Within r2SCAN, Ga1 Mg1 Ti1 (space group P63/mmc) is found to have a volume per atom of 17.0 Å3/atom.
Pt4 Ti1 (space group R-3m) was studied in r2SCAN+rVV10, where its theoretical band-gap energy equals 0.00 eV.
Within r2SCAN, Al1 Au1 Cu1 Sc4 Zn1 (space group R3m) (1 + 1 superlattice) is found to have a volume per atom of 18.6 Å3/atom.
Within EAM (force field), Ti (space group P6/mmm) is found to have a volume per atom of 18.1 Å3/atom. Experimentally, Ti (P63/mmc) has a volume of 17.66 Å³/atom (diffraction).
V5Pt (space group Cmmm) was studied in r2SCAN+SOC, where its electronic density of states near the Fermi level (within about 0.4 eV) equals 0.813 states/eV per atom.
Within PBEsol, Al4 B1 In1 P2 Sb4 (space group Pmm2) (1 + 1 superlattice) is found to have a formation energy from the elements of -0.01 eV/atom.
Au3Sn (space group Imm2) was studied in PBEsol, where its reflectivity R(λ = 589 nm) equals 72.86 %, its index of refraction at 589 nm equals 2.072, its optical constant k at λ = 589 nm equals 4.594, its index of refraction at 193 nm equals 1.372 and its optical constant k at λ = 193 nm equals 1.817.
Within MACE-MPA-0 (machine-learned potential), Ca4 Cd1 Pb1 Sn1 (space group R-3m) (2 + 2 superlattice) is found to have a B0 of 31 GPa.
ordered InSb0.5As0.5 (space group P4/mmm) (1 + 1 superlattice) was studied in vdW-DF-cx, where its volume per atom equals 25.9 Å3/atom.
Within r2SCAN, Co1 Nb1 Ta1 Ti1 (space group F-43m) is found to have a cell length a of 6.252 Å, a calculated density of 10.34 g/cm3, an average nearest-neighbor distance ⟨dNN⟩ of 2.707 Å and an average nearest-neighbor distance around Nb (CN = 8) of 2.707 Å.
A sheet of S2 Sn1 Zn1 (two layers, turned 180°, S over S) was studied in r2SCAN+rVV10 (remark: doubtful), where its work function φ equals 3.32 eV.
Within PBEsol, Sr2Ni4GaGe (space group Pmm2) (1 + 1 superlattice) is found to have a formation energy from the elements of -0.39 eV/atom.
In1 Se1 (space group Pnnm) was studied in HSE06, where its electron effective mass equals 0.25 m_e. In the lab, In1 Se1 (phase not stated) shows an electron mass of 0.143 m_e.
Within r2SCAN, Zr2WGe2 (space group P4/mbm) is found to have a formation energy from the elements of -0.65 eV/atom.
Ag1 Au1 Ti2 (space group Pmm2) (1 + 1 superlattice) was studied in r2SCAN, where its volume per atom equals 17.0 Å3/atom.
Within LDA, Al1 Ga1 La2 Mg2 Y2 (space group P4mm) (1 + 1 superlattice) is found to have an electronic density of states near the Fermi level (within about 0.4 eV) of 0.850 states/eV per atom.
Mn1 O4 W1 (space group P2/c) was studied in PBEsol (remark: not the ground state), where its total magnetic moment per atom equals 0.83 Bohr magnetons per atom.
Within SevenNet-0 (machine-learned potential), Ir1 Ni3 (space group Imm2) is found to have a θD^el of 348.5 K.
Within PBEsol, ZrTiTaVN2 (space group Pmm2) (1 + 1 superlattice) is found to have a volume per atom of 12.6 Å3/atom.
B4 Ir3 Pu2 Rh3 (space group P6/mmm) (1 + 1 superlattice) was studied in PBEsol, where its calculated density equals 15.05 g/cm3, its average nearest-neighbor distance ⟨dNN⟩ equals 2.284 Å, its cell length a equals 5.589 Å, its unit-cell edge length c equals 5.778 Å, its average nearest-neighbor distance around Rh (CN = 4) equals 2.160 Å and its average nearest-neighbor distance around Ir (CN = 4) equals 2.171 Å.
Within LDA, Ag1 Au1 (space group P4/mmm) (3 + 3 superlattice) is found to have a volume per atom of 16.6 Å3/atom.
Rh1 V1 (space group P4/mmm) was studied in RPA@PBEsol (remark: doubtful: it includes the strain energy of another functional's geometry), where its formation energy from the elements equals -0.39 eV/atom.
Within PET-OMAD-S (machine-learned potential), Al1 Ga1 Mg1 Se4 (space group P2) (2 + 2 superlattice) is found to have a B0 of 40 GPa.
Within PET-OMat-S (machine-learned potential), Ca2 Ge1 N2 Rh2 Si1 (space group P4mm) (1 + 1 superlattice) is found to have a B0 of 111 GPa.
NbS (space group P-6m2) was studied in SOGGA, where its volume per atom equals 15.0 Å3/atom. Experimentally, it has a volume of 15.55 Å³/atom (diffraction).
Mo4 Nb1 (space group I4/m) was studied in PBEsol, where its electronic density of states near the Fermi level (within about 0.4 eV) equals 0.544 states/eV per atom.
Au1 Cd1 Y4 Zn2 (space group P2/m) (2 + 2 superlattice) was studied in MACE-MPA-0 (machine-learned potential), where its volume per atom equals 24.0 Å3/atom.
B1 KBr was studied in GW (G0W0 from HSE06), where its theoretical band-gap energy equals 7.39 eV. Experimentally, it has a band gap of 7.5 eV (rock-salt, approximate).
Within HSE06, ordered Hf0.5Zr0.5O2 (space group P21) (4 + 4 superlattice) is found to have an average nearest-neighbor distance around Hf (CN = 7) of 2.156 Å and an average nearest-neighbor distance around Zr (CN = 7) of 2.166 Å.
Au1 Sn1 (space group P6/mmm) (2 + 2 superlattice) was studied in PBEsol, where its electronic density of states near the Fermi level (within about 0.4 eV) equals 0.479 states/eV per atom.
C1 Hf2 In1 (space group R-3m) was studied in r2SCAN+SOC, where its theoretical band-gap energy equals 0.00 eV. Measurements on C1 Hf2 In1 (211 MAX phase, P63/mmc) find a band gap of 0 eV (a metal, no gap).
A sheet of At2 Pb1 (two layers, parallel, At over Pb) was studied in HSE12, where its theoretical Eg (direct) equals 2.781 eV.